DFT results

formula	space group	system	method	remark	top zone-centre optical mode [cm⁻¹]	experimental value
Mn2 Ni1 Sr1	R3m	-	HSE	not the ground state; without LO-TO splitting	234	-
Ge3 Pb2	Imma	-	PET-OMAD-S (machine-learned potential)	without LO-TO splitting	226	-
CuAlS2	P-4m2	at 9 GPa	GGA-PBEsol	without LO-TO splitting	491	CuAlS2 (I-42d) at ambient pressure: highest zone-centre phonon = 446 cm⁻¹ (single crystal, 300 K, Raman scattering)
S3 Se2 Sn2 Zn3	R3m	at 2 gigapascals	GGA-PBEsol	doubtful: differences from other cells or methods may come from unequal k-meshes, smearings or other settings; without LO-TO splitting	257	-
ordered Sn0.5Si0.5O2	Pnc2	-	r²SCAN	without LO-TO splitting	837	-
Ag1 Au1 Sc2	P4/mmm	-	GGA-PBEsol	without LO-TO splitting	235	-
As1 Cu3 Se2 Te2	C2	-	SevenNet-l3i5 (machine-learned potential)	without LO-TO splitting	196	-
ordered Ga0.25Al0.75As	P3m1	-	r²SCAN	without LO-TO splitting	383	-